Calculated properties

crystal; space group; case; measured; method; remark; average volume per atom [Å^3/atom]
CdLaGe; No. 187; -; -; GGA-PBE; -; 26.1
GeTiO3; No. 148; -; -; LDA; -; 13.1
hexagonal delafossite CuYO2; -; -; -; PET-OMat-S (machine-learned potential); -; 15.6
GaV4S8; No. 216; +2.4% uniaxial strain along [001]; unstrained GaV4S8 (F-43m): volume 17.34 Å³/atom (diffraction); GGA-PBE; -; 17.9
HfGeO4; Cmmm; -; HfGeO4 (I41/a): volume 10.34 Å³/atom (diffraction); GGA-PBEsol; -; 11.1
MnPS3; No. 12; -; -; rev-vdW-DF2; -; 19.9
La2ZnNbO6; P4/mmm; -; -; GGA-PBEsol; -; 12.6
CdCu2Zr; No. 225; -; -; WC; -; 15.7
Al2Sc5N7; No. 166; -1% uniaxial strain along [0001]; -; PET-MAD-S 1.6 (machine-learned potential); -; 10.3
InGaSb2; P3m1; -; -; CHGNet 0.3.0 (machine-learned potential); -; 33.2
VTa3O10; No. 6; at 6 GPa; -; PET-OMat-S (machine-learned potential); -; 13.1
ZnPtLi2; No. 123; -; -; GGA-PBEsol; doubtful; 13.4
In2Ga2Se3Te; P3m1; +1% biaxial strain in the (0001) plane; -; LDA; -; 27.7
Cd3SnSe4; Cmmm; -; -; PET-OMat-S (machine-learned potential); -; 24.7
Fe3Co2Ni; P4/mmm; -; -; WC; -; 11.1
FeLiPO4; No. 43; spins alternating (001) planes; FeLiPO4 (Pnma): volume 10.41 Å³/atom (293 K, diffraction); GGA-PBE; -; 10.7